Calculated properties

- Mg22Ti6O27 (space group P2/m, #10): DFT-HSE06 theoretical Eg 1.30 eV
- Sr2Pt(OH)2S2 (space group P2_1/c, #14): DFT-HSE06 theoretical Eg 2.54 eV
- NaZnSbSe4 (space group I-4): r2SCAN+rVV10 theoretical Eg 1.74 eV
- TiTcGe (space group P-62m, #189): DFT-r2SCAN theoretical Eg 0.00 eV
- Bi2Sn2O7 (space group P41212): DFT-HSE06 theoretical Eg 3.72 eV; vs experimental value: Bi2Sn2O7 (phase not stated): optical gap = 2.79 eV (powder, direct-transition Tauc plot, UV-vis diffuse reflectance)
- Sr2(CN2)F2 (space group P6_3/mmc, #194): DFT-HSE06 theoretical Eg 5.04 eV
- scheelite-type CaZnF4: DFT-HSE06 theoretical Eg 7.76 eV
- Li5Mo7N12 (space group Cmc2_1, #36): DFT-HSE06 theoretical Eg 0.00 eV
- YGeTe3 (space group P-31c): DFT-HSE06 theoretical Eg 1.46 eV
- CdZnSeS (space group P222_1, #17): DFT-r2SCAN theoretical Eg 1.53 eV; vs experimental value: Cd0.5Zn0.5S0.5Se0.5 (wurtzite, P63mc): band gap = 2.43 eV (film, 300 K, optical transmission)
- Rb4Nb4SbO6(B2O5)3(BO3) (space group P1, #1): DFT-r2SCAN theoretical Eg 3.70 eV
- BaIn2Te2Se2 (space group Pnma, #62): DFT-HSE06 theoretical Eg 0.34 eV
- MgSO3 (magnesium sulfite) (space group R-3, #148): DFT-HSE06 theoretical Eg 6.44 eV
- SiAs2Te4 (space group P4_2/m, #84): r2SCAN+rVV10 theoretical Eg 0.63 eV
- Ce2Y2FeCo3Si4 (space group Cmm2): DFT-r2SCAN theoretical Eg 0.00 eV
- KHfTa2N4 (space group P-3m1, #164): DFT-PBEsol theoretical Eg 0.00 eV
- Sc6SiS5 (space group C2/m, #12): DFT-r2SCAN theoretical Eg 0.00 eV
- Cs2CuP (space group Cmcm, #63): DFT-HSE06 theoretical Eg 1.57 eV
- Li2Ag2Zn2GeSiO8 (space group P1, #1): DFT-HSE06 theoretical Eg 2.79 eV
- SrMgMo6S8 (space group P1): DFT-HSE06 theoretical Eg 2.07 eV
- SnI2 (tin diiodide) (space group P-3m1, #164): DD-r2SCANH with spin-orbit coupling theoretical Eg 2.49 eV; vs experimental value: SnI2 (C2/m): band gap = 2.4 eV
- RhPdCu2ZnAl3 (space group R3m): DFT-r2SCAN theoretical Eg 0.00 eV
- Y3AsS3 (space group I4_132, #214): DFT-HSE06 theoretical Eg 1.35 eV
- KLi5Nb6O12 (space group P6_3/mmc, #194): DFT-HSE06 theoretical Eg 2.37 eV